{"compound": "zirconium chloride (ZrCl4)", "space_group": "P2/c, no. 13", "method": "vdW-DF2", "unit-cell parameter a [Å]": 6.436, "cell parameter along the b axis [Å]": 7.559, "unit-cell parameter c [Å]": 6.386, "unit cell parameter beta [deg]": 109.22, "experiment": "a = 6.361, b = 7.407, c = 6.256 Å (X-ray diffraction, on the paper's own axes)"}
{"compound": "wurtzite beryllium monoxide", "method": "HSE06+D3", "remark": "of the electrons alone, at long wavelengths", "refr. index": 1.71, "n_max − n_min": 0.0157, "experiment": "refractive index 1.719 (bromellite (wurtzite type), at 589 nm), size of the birefringence 0.014 (single crystal)"}
{"compound": "Cs2MgSn3Se8", "space_group": "P212121", "method": "PBE0", "unit-cell parameter a [Å]": 8.002, "cell parameter along the b axis [Å]": 13.734, "unit-cell parameter c [Å]": 18.750, "experiment": "a = 7.905, b = 12.766, c = 18.474 Å (293 K, diffraction, on the paper's own axes)"}
{"compound": "KH", "space_group": "Fm-3m", "method": "HSE06", "calculated minimum direct band gap [eV]": 4.49}
{"compound": "Sr-åkermanite (distrontium magnesium disilicate)", "system": "with r2SCAN cell and atomic positions", "method": "G₀W₀@PBE", "calculated minimum direct band gap [eV]": 7.74}
{"compound": "Rb3Ti3O(PO4)3(P2O7)", "space_group": "Pca21, no. 29", "method": "LAK", "unit-cell parameter a [Å]": 18.303, "cell parameter along the b axis [Å]": 6.329, "unit-cell parameter c [Å]": 14.827, "experiment": "a = 18.297, b = 6.304, c = 14.794 Å (orthorhombic, single crystal, 296.15 K, single-crystal XRD, on the paper's own axes)"}
{"compound": "CaCu5-type LaNi5", "space_group": "P6/mmm", "method": "optB86b-vdW", "local spin moment on Ni [Bohr magnetons]": 0.35}
{"compound": "Rb2CuVS4", "space_group": "Fddd, no. 70", "method": "PBEsol", "unit-cell parameter a [Å]": 5.362, "cell parameter along the b axis [Å]": 13.234, "unit-cell parameter c [Å]": 23.234, "experiment": "a = 5.448, b = 13.31, c = 23.431 Å (293 K, diffraction, on the paper's own axes)"}
{"compound": "Zn2PN3", "space_group": "Cmc21", "method": "r2SCAN", "energy of cohesion [eV atom⁻¹]": 3.98}
{"compound": "cubic Laves phase ScNi2", "method": "PBEsol", "magnetization M [μ_B/atom]": 0.00}
{"compound": "YAuGe", "space_group": "P63mc, no. 186", "method": "optB86b-vdW", "heat of formation [eV atom⁻¹]": -0.89}
{"compound": "TlAgSe2", "space_group": "P-31m, no. 162", "method": "MS2", "volume per atom [Å³ per atom]": 27.6, "experiment": "volume 28.01 Å³/atom (diffraction)"}
{"compound": "δ-tungsten monocarbide", "method": "vdW-DF-cx", "rigidity modulus μ of the isotropic aggregate [GPa]": 292, "Young's modulus of a randomly oriented polycrystal [GPa]": 705, "ν_iso": 0.209, "C11 [GPa]": 726, "C12 [GPa]": 244, "C13 [GPa]": 185, "experiment": "shear modulus 304 GPa (polycrystal, ultrasonic velocities to 14 GPa), Young's modulus 710 GPa, Poisson's ratio 0.21 (ceramic), C11 720 GPa (single crystal), C12 254 GPa (single crystal, ultrasonic pulse-echo), C13 267 GPa (single crystal)"}
{"compound": "inverse spinel NiFe2O4", "space_group": "Imma", "method": "HSE06+D3", "remark": "D3 may have made this false", "unit-cell parameter a [Å]": 5.883, "cell parameter along the b axis [Å]": 5.861, "unit-cell parameter c [Å]": 8.255}
{"compound": "L21 Co2FeGa", "method": "r2SCAN+D4", "heat of formation [eV atom⁻¹]": -0.27, "experiment": "formation enthalpy -103 kJ/mol (give or take 0.027, at 298 K, by direct synthesis calorimetry)"}
{"compound": "α-stannous sulfide", "space_group": "Pnma, no. 62", "method": "vdW-DF-cx", "longitudinal sound velocity [km s⁻¹]": 3.69, "transverse speed of sound [km s⁻¹]": 2.17, "θ_Debye [K]": 244, "experiment": "longitudinal speed of sound 3715 m/s, or 3.715 km/s (ultrasonic pulse echo), transverse speed of sound 1701 m/s (ultrasonic pulse echo), Debye temperature 300 K (orthorhombic layer, calorimetric, three-dimensional Debye fit over narrow temperature range)"}